Calculated properties

formula	symmetry	case	functional	theoretical band gap including spin-orbit coupling [eV]	measured
ZrSeS	P3m1	temperature: 300, bands: hse06, carriers: electrons, doping: 19	derived from HSE06+D3 and from r²SCAN's bands fitted to HSE06's (with spin-orbit coupling)	0.95	ZrSeS (alloy, P-3m1): band gap 1.32 eV (optical absorption)
BeO	Pbca	temperature: 300, bands: hse06, carriers: holes, doping: 19	derived from HSE06 and from r²SCAN's bands fitted to HSE06's (with spin-orbit coupling)	9.19	BeO (adamantine): band gap 10.5 eV (300 K)
Hg2NbCl7	Cc	temperature: 300, bands: hse06, carriers: holes, doping: 19	derived from HSE06 and from r²SCAN's bands fitted to HSE06's (with spin-orbit coupling)	2.58	-
ThOS	P4/nmm	temperature: 300, carriers: holes, doping: 19	r²SCAN's bands with HSE06's correction to the gap (with spin-orbit coupling)	1.89	optical gap 2.22 eV (at an unstated temperature, by optical absorption, on a single crystal)